Calculated properties

At the r2SCAN+U level, FeCrF6 in R-3 shows a K/μ of 0.84, a longitudinal elastic wave velocity (vl) of 4.93 km s⁻¹, a S-wave velocity VS of 3.34 km s⁻¹, an average sound velocity of 3.65 km s⁻¹, a ΘD of 473 K and a κ_min of 1.2 W/(m K).

According to r²SCAN, Rb3GaO3 in C2/m has a K/μ of 2.73, a longitudinal elastic wave velocity (vl) of 3.66 km s⁻¹, a S-wave velocity VS of 1.81 km s⁻¹, an average sound velocity of 2.04 km s⁻¹, a ΘD of 223 K and a κ_min of 0.55 W/(m K).

At the r²SCAN level, BiCuS3 in Pnma shows a K/μ of 1.98, a longitudinal elastic wave velocity (vl) of 3.62 km s⁻¹, a S-wave velocity VS of 1.99 km s⁻¹, an average sound velocity of 2.22 km s⁻¹, a ΘD of 233 K and a κ_min of 0.53 W/(m K).

According to r²SCAN, rhodium sesquisulfide in R-3c has a K/μ of 1.91, a longitudinal elastic wave velocity (vl) of 6.52 km s⁻¹, a S-wave velocity VS of 3.62 km s⁻¹, an average sound velocity of 4.03 km s⁻¹, a ΘD of 473 K and a κ_min of 1.2 W/(m K).

At the r2SCAN+U+rVV10 level, NH4V(HPO3)2 in Cmc21 shows a K/μ of 1.90, a longitudinal elastic wave velocity (vl) of 6.23 km s⁻¹, a S-wave velocity VS of 3.47 km s⁻¹, an average sound velocity of 3.86 km s⁻¹, a ΘD of 542 K and a κ_min of 1.6 W/(m K).

At the r²SCAN level, rhombohedral silver bismuth diselenide shows a K/μ of 3.06, a longitudinal elastic wave velocity (vl) of 3.33 km s⁻¹, a S-wave velocity VS of 1.59 km s⁻¹, an average sound velocity of 1.79 km s⁻¹, a ΘD of 182 K and a κ_min of 0.43 W/(m K). Measurements on AgBiSe2 (alloy, Fm-3m) find a longitudinal speed of sound of 2.889 km/s (ultrasonic measurement), a transverse speed of sound of 1.459 km/s (ultrasonic measurement) and a mean speed of sound of 1.636 km/s (Debye average of measured ultrasonic speeds).

According to r²SCAN, Cu3NiCr8S16 in R3m (remark: metallic, and in good metals electrons carry most of the heat) has a K/μ of 2.56, a longitudinal elastic wave velocity (vl) of 5.89 km s⁻¹, a S-wave velocity VS of 2.99 km s⁻¹, an average sound velocity of 3.35 km s⁻¹, a ΘD of 388 K and a κ_min of 1.0 W/(m K).

At the r2SCAN+rVV10 level, Ba2AgAs in Fm-3m shows a K/μ of 1.61, a longitudinal elastic wave velocity (vl) of 3.35 km s⁻¹, a S-wave velocity VS of 1.95 km s⁻¹, an average sound velocity of 2.17 km s⁻¹, a ΘD of 204 K and a κ_min of 0.40 W/(m K).